C6H5FN2O2 (P21/c): calculated and measured properties

### Volume
| source | value | notes |
|---|---|---|
| HSE06+D3 | 9.725 Å³/atom | calculated |
| r²SCAN+rVV10 | 9.19 Å³/atom | calculated |
| r²SCAN+D3(BJ) | 9.369 Å³/atom | calculated |
| rVV10 | 9.397 Å³/atom | calculated |
| expt. | 9.74 Å³/atom | 120 K, diffraction |